DFT results

When Ti₂CoRuPt₂Cu₂ (Pmmm) ((2,2) superlattice) is calculated with DFT (PBE) (remark: doubtful), the DOS near E_F (about ±0.4 eV) is 0.484 states/eV per atom. When fcc cobalt is calculated with DFT (PBEsol), the DOS near E_F (about ±0.4 eV) is 1.105 states/eV per atom, the spin polarization near E_F is -70.89 % and the maximum atom-resolved spin moment is 1.752 Bohr magnetons. Experimentally, Co (cubic close-packed (fcc), nanocrystalline, Fm-3m) has an ordered moment of 1.8 μB (film, 21.6 nm, for Co, 300 K, SQUID magnetometry).